We ran PBEsol on CuRbF6 in R-3, No. 148 and found that its elastic constant C33 is 40.92 GPa, its elastic constant C44 is 2.46 GPa, its Poisson's ratio (Hill average) is 0.399, its longitudinal speed of sound in a polycrystal is 2.418 km/s, its transverse speed of sound in a polycrystal is 0.990 km/s and its elastic Debye temperature is 136.2 K.
We ran r2SCAN on Li2SrSiTe4 in P-421m, No. 113 and found that its volume is 32.2 Å³ per atom.
We ran rev-vdW-DF2 on VMo3Se4Te4 in Pm, No. 6 (-4.5% strain applied along the [010] axis) and found that its density of states within about 0.4 eV of the Fermi level is 0.409 states/eV per atom, its energy relative to the unstrained cell is 17.32 meV/atom and its uniaxial stress, positive in tension is -5.528 GPa.
We ran rVV10 on CO2 in Pnma, No. 62 (P = 2 GPa) and found that its volume is 12.3 Å³ per atom. In the lab, CO2 (Pa-3) at ambient pressure shows a volume of 14.82 Å³/atom (150 K, diffraction).
We ran PBEsol on PdTa in P4/nmm, No. 129 ((001) biaxial strain, ε = +1.5%) and found that its density of states within about 0.2 eV of the Fermi level is 0.558 states/eV per atom, its mean Fermi velocity is 4.381 10⁵ m/s, its energy relative to the unstrained cell is 6.971 meV/atom and its mean in-plane stress, positive in tension is 4.748 GPa.
When C2H6Br2SSe in P21/c, No. 14 (P = 1.5 GPa) is calculated with rVV10, the volume is 13.8 Å³ per atom. Experiment gives C2H6Br2SSe (P21/c) at ambient pressure a volume of 14.88 Å³/atom (100 K, diffraction).
When SnPd2Te3Se3 in P3m1 is calculated with WC (remark: doubtful: it includes the strain energy of another functional's geometry), the formation energy is -0.26 eV per atom.
When In4AuAgYb2 in Amm2, No. 38 (+1.5% strain applied along the [010] axis) is calculated with HSE06, the calculated band gap is 0.00 eV.